According to r2SCAN+rVV10, VMg2Se4F (#6) has a formation energy of -1.5 eV per atom.
According to r2SCAN+U, MoMnO4 (#4) has a magnetic moment of 0.8 μB per atom.
At the DFT-r2SCAN level, Ag2NO3F (#187) shows a magnetic moment of 0.0 μB per atom.
At the G0W0 with the Bethe-Salpeter equation (from r2SCAN) level, C14H6N6Se (#1) shows an energy of the lowest direct exciton by G0W0 and the Bethe-Salpeter equation of 1.20 eV and a calculated binding energy of the exciton that the optical gap counts of 0.58 eV.
At the DFT-r2SCAN level, TiSc2Na3Se6 (#164) shows a shear modulus of 32 GPa and a Young's modulus of 78 GPa.
Experiment gives CdGeAs2 (I-42d) a density of 5.6 g/cm³ (crystalline state). At the r2SCAN+rVV10 level, CdGeAs2 (#115) shows a density of 5.55 g/cm³, an energy above competing phases of 72 meV/atom, a cohesive energy of 2.94 eV/atom and a states at Fermi level of 0.09 per eV per atom.
Measurements on MgSc2S4 (Fd-3m) find a band gap of 3.0 eV (powder, 300 K, optical). According to DFT-HSE06, MgSc2S4 (Pbam) has a calculated band gap of 1.7 eV.
According to DFT-r2SCAN, NaCaMgAlSi4O12 (C2) has a volume of 10 Å³ per atom.
According to DFT-r2SCAN, Be4Mg3CO2N2 (#166) has a magnetic moment of 0.0 μB per atom.
At the DFT-r2SCAN level, MoCrSc2N4 (#5) shows a bulk modulus of 237 GPa.
According to r2SCAN+U, Cu4FeTiO6 (Cm) has a bulk modulus of 118 GPa.
According to r2SCAN+rVV10, PtTaTe3 (#143) has a calculated band gap of 0.0 eV.